Calculated properties

MACE-MPA-0 (machine-learned potential) predicts that Ge2 Na2 Se5 (Cmcm) (uniaxial strain ∥ [010]: -1.6%) has a volume of 28.7 Å³ per atom. In the lab, unstrained Ge2 Na2 Se5 (Cmcm) shows a volume of 27.66 Å³/atom (diffraction).
SevenNet-l3i5 (machine-learned potential) gives Al1 Ta4 Te8 (F4̄3m) a lowest optical phonon at the zone centre (negative if imaginary) of 44.47 cm⁻¹.
PBE+U gives As9 Eu14 Ga3 P3 (R3) a theoretical gap between filled and empty bands at the mesh's k-points, which can be wider than the band gap (0 if under 0.1 eV) of 0.00 eV.
PBEsol predicts that TaMoSi2 (R-3m) has a density of states within about 0.2 eV of the Fermi level of 0.901 states/eV per atom and a mean Fermi velocity of 3.693 10⁵ m/s.
PBE+rVV10L predicts that nickel monogermanide (Pm3̄m) has a volume of 13.0 Å³ per atom. Experiment gives NiGe (Pnma) a volume of 13.40 Å³/atom (diffraction).
PBEsol gives Ba2 O6 Ti1 Zr1 (Amm2) (+1% equibiaxial strain in (001)) a mean electron effective mass of 0.69 electron masses.
PBEsol gives Cu1 Ga1 O1 Te1 (P3m1) (at 4.5 gigapascals) a density of states within about 0.2 eV of the Fermi level of 0.475 states/eV per atom and a mean Fermi velocity of 4.609 10⁵ m/s.
r²SCAN+rVV10 predicts that In1 S3 Tl1 (R3m) (+1% equibiaxial strain in (0001)) (remark: doubtful: the gap is so narrow that the bands may be crossed or inverted) has a theoretical smallest direct gap of 0.651 eV.